Crystal & Space group & Case & Theory & Remark & Result & observed \\
\hline
CoB & Pnma & - & DFT (PBEsol) & doubtful & DOS within ~0.2 eV of E$_{F}$ 0.173 states/eV per atom & - \\
CrTaSe$_{4}$ & Pmn2$_{1}$ & isolated sheet, 1 layer & rev-vdW-DF2 & - & DOS within ~0.2 eV of E$_{F}$ 0.372 states/eV per atom; spin polarization P close to the Fermi level 12.42 %; maximum local spin moment 2.573 Bohr magnetons & - \\
rock-salt VC & Fm-3m & (001) surface, 10.4 Å film & DFT (PBE) & - & DOS within ~0.2 eV of E$_{F}$ 0.588 states/eV per atom & - \\
CaMnBi2 & P4/nmm & - & DFT (PBEsol) & not the ground state & DOS within ~0.2 eV of E$_{F}$ 0.641 states/eV per atom; spin polarization P close to the Fermi level -10.58 %; maximum local spin moment 3.548 Bohr magnetons & ordered moment = 3.73 μB (for Mn, 10 K, neutron powder diffraction) \\
W3GeSi5 & Fmm2 & (010) surface, 13.8 Å film & r2SCAN+rVV10 & - & DOS within ~0.2 eV of E$_{F}$ 0.426 states/eV per atom & - \\
Al$_{3}$Sn & I4/mmm & - & revPBE+SOC & - & DOS within ~0.2 eV of E$_{F}$ 0.426 states/eV per atom; avg. Fermi velocity v$_{F}$ 13.29 10⁵ m/s & - \\
BaIn4 & - & (100) film, about 7 Å thick, with Mg for the outermost In & r2SCAN+rVV10 & doubtful & DOS within ~0.2 eV of E$_{F}$ 0.655 states/eV per atom & - \\
LaNiSi & I41md & (110) surface, 7.4 Å film & PW91 & - & DOS within ~0.2 eV of E$_{F}$ 0.713 states/eV per atom & - \\
PtNiGe2 & Pmn21 & (100) surface, 7.2 Å film & r2SCAN meta-GGA & - & DOS within ~0.2 eV of E$_{F}$ 0.470 states/eV per atom & - \\
(100) HfTi$_{2}$ surface & C2/m & 21.2 Å film & DFT (PBE) & - & DOS within ~0.2 eV of E$_{F}$ 1.241 states/eV per atom & - \\
Sr$_{2}$CuO$_{4}$ & I4/mmm & - & DFT (PBE) & doubtful & DOS within ~0.2 eV of E$_{F}$ 0.306 states/eV per atom & - \\
(110) Nb$_{2}$RuPt surface & P4/mmm & 4.0 Å film & DFT-LDA & doubtful & DOS within ~0.2 eV of E$_{F}$ 1.083 states/eV per atom & - \\
B20 MnSi & P213 & - & DFT-LDA & - & DOS within ~0.2 eV of E$_{F}$ 0.681 states/eV per atom; spin polarization P close to the Fermi level -40.51 %; maximum local spin moment 1.099 Bohr magnetons & ordered moment = 0.4 μB (B20, for Mn, approximate, low-temperature helical phase) \\
GaAlPSb & R3m & - & DFT-LDA & doubtful & DOS within ~0.2 eV of E$_{F}$ 0.028 states/eV per atom & - \\
(11-20) Zr$_{2}$CSe surface & R-3m & 3.5 Å film & DFT (PBEsol) & - & DOS within ~0.2 eV of E$_{F}$ 0.821 states/eV per atom & - \\
(110) B1 TaC surface & - & 14.3 Å film & SCAN & - & DOS within ~0.2 eV of E$_{F}$ 0.344 states/eV per atom & - \\